compound & space group & functional & volume per atom [A^3/atom] & experimental value \\
\hline
MoNb3W2 & P3m1 & MACE-MPA-0 (machine-learned potential) & 16.9 & - \\
Ca2H6Os & Fm-3m & GGA-PBE & 10.6 & - \\
Cu2O & Pn-3m & GGA-PBE & 13.5 & volume = 12.97 Å³/atom (diffraction) \\
ordered Li2CdSi0.5Ge0.5O4 & C2 & GGA-PBE & 12.5 & - \\